First-principles data

Compound	Symmetry	System	Theory	Remark	Result	observed
wurtzite cadmium telluride	P63mc	-	PBEsol	-	density 5.821 g/cm³; mean distance to the nearest neighbour 2.811 Å; lattice constant a 4.586 Å; lattice constant c 7.520 Å; mean distance from the Te site to its 4 nearest neighbours 2.812 Å	density = 5.9 g/cm³ (wurtzite, 300 K), a = 4.57, c = 7.47 Å (wurtzite, 298 K)
S2Te2TiW	P-6m2	-	rVV10	-	density 6.786 g/cm³; mean distance to the nearest neighbour 2.637 Å; lattice constant a 3.360 Å; lattice constant c 13.79 Å; mean distance from the Ti site to its 6 nearest neighbours 2.799 Å	-
bismuth manganite	R3	-	PBE	not the ground state	density 8.186 g/cm³; mean distance to the nearest neighbour 2.036 Å; lattice constant a 5.615 Å; lattice constant c 13.90 Å; mean distance from the Mn site to its 6 nearest neighbours 2.049 Å	BiMnO3 (perovskite): density = 8.43 g/cm³ (from unit-cell volume)
ordered Sn0.25Ge0.75	I-42d	-	PBE	-	density 5.220 g/cm³; mean distance to the nearest neighbour 2.551 Å; lattice constant a 5.993 Å; lattice constant c 11.93 Å	-
BCo8N	P-42m	-	PBEsol	-	density 8.054 g/cm³; mean distance to the nearest neighbour 1.777 Å; lattice constant a 3.802 Å; lattice constant c 7.080 Å; mean distance from the B site to its 4 nearest neighbours 1.821 Å	-
Ag3InO2	Cmme	-	r2SCAN	-	density 7.035 g/cm³; mean distance to the nearest neighbour 2.109 Å; lattice constant a 6.184 Å; lattice constant b 8.016 Å; lattice constant c 8.959 Å; mean distance from the Ag site to its 2 nearest neighbours 2.083 Å	-
Ca4I5P	I4/mmm	-	PBE+D3(BJ)	-	density 3.557 g/cm³; mean distance to the nearest neighbour 2.965 Å; lattice constant a 6.097 Å; lattice constant c 20.74 Å; mean distance from the P site to its 6 nearest neighbours 2.942 Å	-
B8 magnesium telluride	-	-	PBEsol	-	density 4.894 g/cm³; mean distance to the nearest neighbour 2.954 Å; lattice constant a 4.181 Å; lattice constant c 6.811 Å; shortest distance from Mg to another atom 2.954 Å	MgTe (wurtzite, P63mc): density = 3.85 g/cm³
bct Sn	I4/mmm	-	PBEsol	-	density 7.463 g/cm³; mean distance to the nearest neighbour 3.284 Å; lattice constant a 3.494 Å; lattice constant c 4.326 Å; mean distance from the Sn site to its 12 nearest neighbours 3.354 Å	a = 3.182, c = 5.831 Å (diffraction); Sn (white tin (β, body-centred tetragonal), I41/amd): density = 7.3 g/cm³
ordered MgTe0.25Se0.25S0.5	Cm	-	r2SCAN	-	density 2.943 g/cm³; mean distance to the nearest neighbour 2.512 Å; lattice constant a 15.34 Å; lattice constant b 4.216 Å; lattice constant c 7.258 Å; β of the conventional cell 117.8 °	-
Ce2SbO2	I4/mmm	-	PBEsol	-	density 7.395 g/cm³; mean distance to the nearest neighbour 2.526 Å; lattice constant a 3.936 Å; lattice constant c 12.58 Å; mean distance from the Sb site to its 22 nearest neighbours 3.693 Å	a = 4.012, c = 13.697 Å (diffraction)
magnesium sulfide	P4/nmm	at 2 gigapascals	PBEsol	-	density 2.528 g/cm³; mean distance to the nearest neighbour 2.478 Å; mean distance from the Mg site to its 8 nearest neighbours 2.805 Å	MgS (Fm-3m) at ambient pressure: density = 2.66 g/cm³ (calculated from X-ray cell)